tetragonal LiH$_2$N, under 6 GPa pressure | DFT (PBEsol) | static dielectric constant κ: 6.2
ordered Sn$_{0.5}$Si$_{0.5}$O$_2$ (#3) | DFT (PBEsol) | theoretical lowest direct band-gap energy E$_{dir}$: 2.158 eV
TaSe$_2$ (#12) | PBE+D3(BJ) | calculated density: 8.939 g/cc | mean NN distance: 2.557 Å | a: 13.51 Å | unit-cell edge length b: 3.431 Å | lattice constant c: 8.642 Å | lattice angle β of the conventional cell: 109.4 deg [experiment: TaSe2 (2H, P63/mmc): density = 8.66 g/cm³]
SnSi$_5$Ge$_6$ (#6), sheared by +5.4% between the [010] and [100] axes | hybrid DFT (HSE06) | theoretical lowest direct band-gap energy E$_{dir}$: 0.793 eV
HfZrGe2O8 (C2/m), +1.5% uniaxial strain along [010], other dimensions held | DFT (PBE) | conduction-band effective mass: 0.32 m_0
Ti$_3$NiSi$_4$ (#6), under 2.5 GPa pressure | PET-OMat-S (machine-learned potential) | mean atomic volume: 13.9 Å^3/atom
BaVSi3O9 (Cc) | DFT (r2SCAN) | highest spin moment of any atom: 0.990 μ_B
TiO2 (Pbcn), on the lattice of SnO2 | r²SCANh | theoretical bandgap: 3.34 eV [experiment: TiO2 (Pbcn): band gap = 3.18 eV (powder, nanostructure, valence-loss EELS and UV-VIS diffuse reflectance)]
InCu$_2$ (#164) | PET-OMAD-S (machine-learned potential) | mean atomic volume: 15.2 Å^3/atom
CrMnS4 (Cmmm) | DFT (PBE) (remark: not the ground state) | mean atomic volume: 17.4 Å^3/atom
WIrO4 (Cmmm), -0.8% uniaxial strain along [010] | PW91 | electronic DOS in a window of about ±0.2 eV centered on the Fermi energy: 0.296 states/eV per atom | ΔE vs. the undeformed cell: 0.940 meV atom⁻¹ | axial stress under uniaxial loading (tensile positive): -3.021 GPa
ordered WS$_{1.5}$Te$_{0.5}$ (#44), biaxially strained by +0.8% in the (010) plane | PBE+D3(BJ) | mean atomic volume: 19.6 Å^3/atom
LaGdV2O8 (I-4m2) | DFT (PBE) | enthalpy of formation: -3.03 eV/atom
Ba$_3$TiSn$_2$O$_9$ (#164) | SevenNet-l3i5 (machine-learned potential) | softest optical mode frequency at q = 0 (negative if unstable): 90.78 cm^-1
Tl2LiSbI6 (Fm-3m), using the Cs2LiSbI6 cell parameters | DFT (PBEsol) | harmonic average of the effective mass of holes over crystal directions: 1.324 m_0
ordered Mg$_{0.75}$Zn$_{0.25}$O (#221) | DFT (LDA) | G$_H$: 121.1 GPa | VRH-averaged elastic modulus E: 292.7 GPa | energy per atom referenced to the P4/mmm structure: -2.14 meV atom⁻¹ | Poisson's ratio (Voigt–Reuss–Hill average): 0.209 | longitudinal sound speed in the polycrystalline material: 8.494 km s⁻¹
Nb (Im-3m) | PBE+SOC | electronic DOS in a window of about ±0.2 eV centered on the Fermi energy: 1.498 states/eV per atom | mean Fermi speed: 5.660 10⁵ m/s
Mo3ReS8 (Pmm2), biaxially strained by +0.8% in the (010) plane | rev-vdW-DF2 | mean atomic volume: 18.0 Å^3/atom
Ga$_3$PAsSb (#156) | DFT (PBEsol) | C44: 34.50 GPa | Poisson's ratio (Voigt–Reuss–Hill average): 0.260 | empirical Vickers hardness estimate: 5.612 GPa | longitudinal sound speed in the polycrystalline material: 4.740 km s⁻¹ | aggregate shear-wave velocity V$_S$: 2.698 km s⁻¹ | Debye temperature derived from elastic moduli: 310.9 K
wurtzite GaAs | rSCAN | mean atomic volume: 22.9 Å^3/atom [experiment: GaAs (F-43m): volume = 22.59 Å³/atom (diffraction)]
ordered InP$_{0.4}$As$_{0.6}$ (#160), biaxially strained by -1.5% in the (11$\bar{2}$0) plane | GFN1-xTB (tight binding) | ΔE vs. the undeformed cell: 3.165 meV atom⁻¹ | mean in-plane stress σ$_∥$ (positive = tensile): -1.222 GPa
TaVC$_2$ (#166) | DFT (PBEsol) | Debye temperature derived from elastic moduli: 711.6 K
MoWSSe$_3$ (#156), uniaxial strain ∥ [0001]: -1.5% | GFN1-xTB (tight binding) (remark: doubtful: it relaxed to a cell whose proportions differ from the given one's by over 8%) | harmonic average of the effective mass of holes over crystal directions: 0.616 m_0 | ΔE vs. the undeformed cell: 1.205 meV atom⁻¹ | axial stress under uniaxial loading (tensile positive): -1.439 GPa
AlMoCo$_4$ (#216) | PET-OMat-S (machine-learned potential) | G$_H$: 84.85 GPa | VRH-averaged elastic modulus E: 224.0 GPa | C11: 292.5 GPa | C12: 164.8 GPa | C44: 102.7 GPa
Y$_2$AlN$_3$ (#164), under 3 GPa pressure | DFT (PBE) | softest optical mode frequency at q = 0 (negative if unstable): 123.6 cm^-1
CdGePCl (#156), keeping the CdSnPCl lattice | DFT (r2SCAN) | theoretical bandgap: 0.00 eV
CuAu-type CuInSe$_2$, uniaxial strain ∥ [001]: +1% | DFT (PBE) | softest optical mode frequency at q = 0 (negative if unstable): 52.76 cm^-1
cubic NbN | DFT (PBE) | longitudinal sound speed in the polycrystalline material: 7.597 km s⁻¹ | aggregate shear-wave velocity V$_S$: 3.888 km s⁻¹ | Debye temperature derived from elastic moduli: 586.8 K [experiment: Debye temperature = 363 K (calorimetric, heat capacity); NbN (hexagonal epsilon-NbN, P63/mmc): longitudinal speed of sound = 8.77 km/s (ceramic, 300 K, ultrasonic interferometry), transverse speed of sound = 4.91 km/s (ceramic, 300 K, ultrasonic interferometry)]
O3-LCO | DFT (r2SCAN) | mean atomic volume: 8.1 Å^3/atom [experiment: volume = 8.06 Å³/atom (diffraction)]
WMo3S6Se2 (Pmm2), +1.2% shear strain between [100] and [001] | PBE+D3(BJ) | theoretical lowest direct band-gap energy E$_{dir}$: 1.214 eV
AlNb4VN6 (P3m1) | MACE-MPA-0 (machine-learned potential) | softest optical mode frequency at q = 0 (negative if unstable): 48.48 cm^-1
27R-SiC | vdW-DF-C09 | theoretical bandgap: 1.96 eV [experiment: SiC (4H, P63mc): band gap = 3.29 eV]